Computed values

When K2NiF4-type dibarium stannate is calculated with PET-OMAD-S+D3(BJ) (machine-learned potential), the volume is 15.9 Å³ per atom. When it is measured, the volume is 16.17 Å³/atom (diffraction). When ordered Si₀.₅Ge₀.₅ (#187) is calculated with DFT-PBE, the volume is 22.0 Å³ per atom. When ordered Ba₀.₅Sr₀.₅TiO₃ (#123) (uniaxial strain ∥ [001]: +0.75%) is calculated with DFT-PBE, the volume is 12.7 Å³ per atom. When PbBi₆Te₁₀ (#166) is calculated with GFN1-xTB (tight binding), the volume is 30.4 Å³ per atom. Experimentally, it has a volume of 33.75 Å³/atom (diffraction). We ran PET-OMat-S+D3(BJ) (machine-learned potential) on palladium thiophosphate (#164) and found that its volume is 21.6 Å³ per atom. In the lab, Pd3P2S8 (P-3m1) shows a volume of 22.54 Å³/atom (diffraction). When hcp cobalt metal (#194) (uniaxial strain ∥ [0001]: +1%) is calculated with DFT-PBEsol, the volume is 10.4 Å³ per atom. In experiments on unstrained Co (P63/mmc), the volume is 11.08 Å³/atom (diffraction). When CuInPI (I212121) (+1.5% biaxial strain in the (100) plane) is calculated with PET-OMat-S (machine-learned potential), the volume is 28.1 Å³ per atom. When Lu2InGaO6 (P-6m2) is calculated with PET-OMat-S (machine-learned potential), the volume is 13.1 Å³ per atom. When NaTaS3 (R3c) is calculated with DFT-PBE, the volume is 21.6 Å³ per atom. When ordered Ga₀.₅Al₀.₅Sb (#160) is calculated with DFT-PBEsol, the volume is 28.8 Å³ per atom. We ran DFT-PBEsol on Ti₄Nb₃Al₉ (#123) (-2% equibiaxial strain in (001)) and found that its volume is 15.6 Å³ per atom. We ran DFT-PBE on GdSc₃O₆ (#8) and found that its volume is 14.4 Å³ per atom. When rock-salt lead monoselenide is calculated with revPBE, the volume is 30.7 Å³ per atom. Measurements on PbSe (Fm-3m) find a volume of 28.45 Å³/atom (120 K, diffraction). We ran DFT-PBEsol on SrZrO₂S (#123) and found that its volume is 17.5 Å³ per atom. When La₃Ti₂AlO₉ (#123) is calculated with DFT-PBEsol, the volume is 11.5 Å³ per atom. When Rb₄CuBiBr₃ (#187) is calculated with DFT-PBE, the volume is 48.8 Å³ per atom. We ran PET-OMat-S (machine-learned potential) on nickel orthogermanate (#227) (+1.6% equibiaxial strain in (001)) and found that its volume is 10.4 Å³ per atom. When Au3Ag2In2Sn2 (Imm2) (-0.75% biaxial strain in the (100) plane) is calculated with SevenNet-0 (machine-learned potential), the volume is 23.9 Å³ per atom. We ran GFN1-xTB (tight binding) on WMoSe4 (Pmma) (+0.5% biaxial strain in the (001) plane) and found that its volume is 19.5 Å³ per atom. We ran DFT (LDA) on magnesium dihydride (#74) (C2/m before relaxation) and found that its volume is 16.2 Å³ per atom. In the lab, MgH2 (P42/mnm) shows a volume of 10.27 Å³/atom (diffraction). When indium trifluoride (#167) (P = 8 GPa) is calculated with PET-OMAD-S (machine-learned potential), the volume is 12.5 Å³ per atom. In the lab, InF3 (R-3c) at ambient pressure shows a volume of 15.19 Å³/atom (diffraction). When K₂SbNbS₆ (#83) (P = 6 GPa) is calculated with MACE-MPA-0 (machine-learned potential), the volume is 21.9 Å³ per atom. When MoSeTe (#160) is calculated with r2SCAN+rVV10, the volume is 23.1 Å³ per atom. We ran PBE+D3(BJ) on dimolybdenum nitride (#166) and found that its volume is 11.8 Å³ per atom. When Mo2N (I41/amd) is measured, the volume is 11.76 Å³/atom (diffraction). We ran DFT-PBEsol on TaMn2 (P63/mmc) and found that its volume is 12.7 Å³ per atom. Experiment gives it a volume of 13.26 Å³/atom (diffraction). We ran rVV10 on Y2Ge2Te5 (P3m1) (P3m1 order with 43% unlike pairs) and found that its volume is 32.6 Å³ per atom. When PdNi6AuIn4 (Pmm2) is calculated with DFT-PBE, the volume is 17.0 Å³ per atom. When spinel MgGa2O4 (Fd-3m) (at 1.5 GPa) is calculated with DFT-PBEsol, the volume is 10.4 Å³ per atom. When cubic caesium lead chloride (#221) is calculated with DFT-r2SCAN, the volume is 36.5 Å³ per atom. In the lab, it shows a volume of 35.22 Å³/atom (diffraction). We ran rigid-ion Morse (force field) on MgZn₂O₃ (#44) and found that its volume is 11.8 Å³ per atom. When TiTa₃Mo₄ (#35) (+1% equibiaxial strain in (010)) is calculated with EAM (force field), the volume is 16.8 Å³ per atom. When Tl₂MnNb₆O₁₈ (#164) is calculated with PBE+U, the volume is 15.5 Å³ per atom.